formula; symmetry; system; method; remark; result; observed
Hg4Te2SeS; Cm; -; r²SCAN; -; electron effective mass 0.48 m0; -
TiVO4; I-4m2; uniaxial [001] strain of +2.4%; GGA-PBEsol; -; "electronic density of states near the Fermi level (within about 0.2 eV) 0.544 states/eV per atom; near-E_F spin polarization 96.51 %; largest local magnetic moment (spin contribution) 0.951 μB"; -
In2PSb; P-4m2; -; DFT-LDA; without LO-TO splitting; ω_max(Γ) 286 cm⁻¹; -
Li2TaNbO6; R-3; under 5 GPa; r²SCAN; doubtful; harmonic average of the effective mass of holes over crystal directions 1.737 m0; -
epsilon-niobium mononitride; P63/mmc; relaxed from P63/mmc; GGA-PBE; -; theoretical bandgap 0.00 eV; NbN (Fm-3m): band gap = 0 eV (a metal, no gap)
CsGaSeTe; Fmmm; -; PET-OMAD-S (machine-learned potential); -; "Voigt–Reuss–Hill shear modulus 11.40 GPa; isotropic Young's modulus in the Voigt–Reuss–Hill (VRH) scheme 28.77 GPa; ν (Hill average) 0.262; speed of sound (longitudinal, polycrystalline) 2.608 km s⁻¹; shear sound speed (polycrystalline) 1.482 km s⁻¹; Debye temperature (elastic) 153.4 K"; -
Zr4TiC2N3; I4/mmm; -; SevenNet-0 (machine-learned potential); without LO-TO splitting; ω_max(Γ) 591 cm⁻¹; -
SnSiO4; F-43m; -; PET-MAD-S 1.6+D3(BJ) (machine-learned potential); -; "Voigt–Reuss–Hill shear modulus 23.28 GPa; isotropic Young's modulus in the Voigt–Reuss–Hill (VRH) scheme 65.68 GPa; C11 137.6 GPa; C12 115.3 GPa; C44 37.90 GPa"; -
Na2CaSnO4; C2/m; (010) plane strained biaxially by +0.8%; DFT-LDA; -; mean biaxial stress (tension positive) 1.459 GPa; -
MgNi2P; Pnma; uniaxial [001] strain of +1%; GGA-PBEsol; -; "cell parameter a 6.355 Å; unit-cell edge length b 6.268 Å; unit-cell edge length c 5.020 Å; calculated density 5.735 g/cc; average nearest-neighbor distance 2.321 Å; shortest Ni nearest-neighbour distance 2.228 Å"; MgNi2P (Pnma): a = 6.477, b = 6.364, c = 5.001 Å (Guinier X-ray powder diffraction, on the paper's own axes)
Fe2CoPtNi4; Pmmm; +2.25% shear deformation between [100] and [010]; PET-OMat-S (machine-learned potential); -; "E_strain 2.392 meV/atom; shearing stress 2.914 GPa"; -
ZrSnS3Se; P3m1; -; vdW-DF; -; harmonic average of the effective mass of holes over crystal directions 0.319 m0; -
Sr3Ti2PbO9; P4/mmm; -; revPBE+U; -; electron effective mass 0.31 m0; -
HfTaC2; R-3m; -; r²SCAN; -; "electronic density of states near the Fermi level (within about 0.2 eV) 0.261 states/eV per atom; avg. Fermi velocity v_F 7.971 10⁵ m/s"; -
Ni2AuAg; C2/m; ferromagnetic (100) planes stacked antiferromagnetically; GGA-PBE; -; "electronic density of states near the Fermi level (within about 0.4 eV) 1.125 states/eV per atom; largest local magnetic moment (spin contribution) 0.383 μB; E − E(FM start) -0.16 meV per Ni atom"; -
hexagonal K3Bi; P63/mmc; -; r²SCAN; -; mean atomic volume 45.4 Å³/atom; volume = 45.17 Å³/atom (diffraction)
TaNb2VO10; Pm; under 12 GPa; PBE+U; -; electron effective mass 1.40 m0; -
LiSbS3; R3c; -; r²SCAN; -; mean atomic volume 20.2 Å³/atom; -
theta-Ga2Cu; -; -; GGA-PBEsol; -; "C33 111.8 GPa; C44 36.40 GPa"; -
Sb2SeTe2; -; 2D sheet; PET-OMAD-S (machine-learned potential); without LO-TO splitting; ω_max(Γ) 190 cm⁻¹; -
NiCuIn; P3m1; -; RPBE; -; "electronic density of states near the Fermi level (within about 0.2 eV) 0.525 states/eV per atom; avg. Fermi velocity v_F 5.633 10⁵ m/s"; -
Ni3Zn3GaSb; Amm2; -; PW91; -; electronic density of states near the Fermi level (within about 0.2 eV) 0.413 states/eV per atom; -
MgZnSi2O6; R3; -; GGA-PBE; doubtful: it includes the strain energy of another functional's geometry; E_f -2.36 eV atom⁻¹; -
breithauptite (nickel antimonide); P63/mmc; uniaxial [0001] strain of -1%; DFT-LDA; -; mean atomic volume 16.2 Å³/atom; unstrained NiSb (P63/mmc): volume = 17.22 Å³/atom (diffraction)